compound; symmetry; functional; volume per atom [Å³ per atom]; measured
Bi2B9S9; P2/m; r2SCAN+rVV10; 16; -
Li2HgSnSe4; Pmn21; r2SCAN+rVV10; 26; -
La12Cu5Si3BSe12S16; P1; rev-vdW-DF2; 23; -
Cu2VS2; P2/m; r2SCAN+rVV10; 16; -
GeMoO4; P21/c; r²SCAN; 10; -
Ag3Ga2P3; Pm; r2SCAN+rVV10; 19; -
MgSc2NbO5N; P1; r²SCAN; 11; -
Ti4RuGe; P21/m; r²SCAN; 15; -
MnRhGa2; P4/mmm; r²SCAN; 14; -
TiNb2O4; P-1; r2SCAN+U; 12; -
PtAu2O5; Pmma; r²SCAN; 14; -
Ni2Sc2O5; P-3; r2SCAN+U; 11; -
Sc5MgSi; P21/m; r²SCAN; 23; -
molybdenum monosulfide (MoS); Pm; r2SCAN+rVV10; 17; -
Na2Mg3Pb2; Ibam; r²SCAN; 26; -
chromium dichloride (CrCl2); Cmc21; r2SCAN+rVV10; 22; CrCl2 (Pnnm): volume 22.88 Å³/atom (diffraction)
potassium pentafluorotellurate(IV) (KTeF5); Pbcm; r2SCAN+rVV10; 16; volume 17.39 Å³/atom (diffraction)
YMnO2(BO3); P3c1; r2SCAN+U; 11; -
CoTiW2S6; P63; r2SCAN+rVV10; 16; -
Fe2P-type Pd2Ge; -; r²SCAN; 15; -
SrZnO; P4/nmm; r²SCAN; 17; -
Al(AsF6)F2; C2/m; r²SCAN; 12; -
LiV4O6; Ia-3; r²SCAN; 10; -
Zr3MoN5; P2/m; r²SCAN; 12; -